Cs2BeTiTe4 (space group Fddd) by r2SCAN+rVV10 → E_f -1.0 eV per atom
Sr2Cu4AuGe3 (space group P-4m2, no. 115) by DFT-r2SCAN → average partial charge on strontium by Bader partitioning 1.40 e, average partial charge on copper by Bader partitioning -0.16 e, average partial charge on gold by Bader partitioning -0.71 e, average partial charge on germanium by Bader partitioning -0.48 e
sinoite (disilicon dinitride oxide) by r2SCAN shifted to the HSE06 gap → direct-transition absorption onset at α = 1 × 10⁴ cm⁻¹ 7.77 eV, calculated blueshift of the absorption onset from the bandgap 1.16 eV, direct-transition absorption onset at α = 10 × 10⁴ cm⁻¹ 8.29 eV, 589 nm absorption coefficient due to k-conserving transitions 0.00 per μm, theoretical maximum power conversion efficiency of a 0.5 μm thick solar cell from direct absorption 0.0 %
CuGe2P3 (space group Imm2) by DFT-r2SCAN → compression modulus 90 GPa [measured: CuGe2P3 (alloy, F-43m): bulk modulus 86.7 GPa]
ScZr3 (space group Imm2) by DFT-r2SCAN → elastic tensor component C11 153 GPa, elastic tensor component C12 52.2 GPa, elastic tensor component C13 46.6 GPa, elastic tensor component C22 153 GPa, elastic tensor component C23 51.7 GPa, elastic tensor component C33 153 GPa
Ag2BiInS4 (space group Pmn21) by r2SCAN+rVV10 → effective electron mass in the c direction 0.38 m_0, effective mass of electrons along the crystallographic a axis 0.49 m_0, electron m* (∥ b) 0.64 m_0
Zn2CoAsO6 (space group C2/c) by r2SCAN+U → average partial charge on zinc by Bader partitioning 1.36 e, average partial charge on cobalt by Bader partitioning 1.52 e, average partial charge on arsenic by Bader partitioning 2.85 e, average partial charge on oxygen by Bader partitioning -1.18 e
MgMn2O4 (space group Imma) by r2SCAN+U → compression modulus 162 GPa [measured: MgMn2O4 (tetragonal spinel, I41/amd): bulk modulus 156 GPa (high-pressure synchrotron powder XRD)]
Na2HfTe3O12 (space group R-3m, no. 166) by DFT-r2SCAN → effective mass of electrons in the (001) plane 0.47 m_0, effective electron mass in the c direction 0.39 m_0
MgAu4Zn2Al (space group R-3m, no. 166) by DFT-r2SCAN → dNN(Au–Al) 2.64 Å, dNN(Au–Zn) 2.69 Å, dNN(Mg–Au) 2.80 Å
Ti4FeCo (space group P4/mmm, no. 123) by r2SCAN+SOC → spin-only saturation magnetization μ₀M_s 0.17 T
Sr2Ga3Si (space group P-6m2) by DFT-r2SCAN → principal component of the electric field gradient at the strontium site 0.49 ×10²¹ V/m², ηQ(Sr) 0.00, magnitude of CQ(Sr) 3.64 MHz, position of the highest-frequency peak in the strontium NQR spectrum 0.606 MHz, principal component of the electric field gradient at the silicon site -2.01 ×10²¹ V/m², ηQ(Si) 0.00
Li2RuH6 (space group Immm, no. 71) by DFT-r2SCAN → splitting of the top two valence bands 0.46 eV
C8H6AgN3 (space group P21/c, no. 14) by r2SCAN+rVV10 → occupation n_4d per Ag atom 9.8, VBM-referenced center of mass of the occupied Ag 4d partial DOS -2.46 eV, occupation n_2p per C atom 2.7, VBM-referenced center of mass of the occupied C 2p partial DOS -5.71 eV, occupation n_2p per N atom 3.7, VBM-referenced center of mass of the occupied N 2p partial DOS -4.73 eV
KCuScF6 (space group C2, no. 5) by DFT-HSE06 → calculated E_gap 4.9 eV
SrNb2S4 (space group Pbcm, no. 57) by DFT-r2SCAN → E_above_hull 0.0 meV/atom, cohesion energy 5.47 eV per atom, density ρ 4.50 g/cc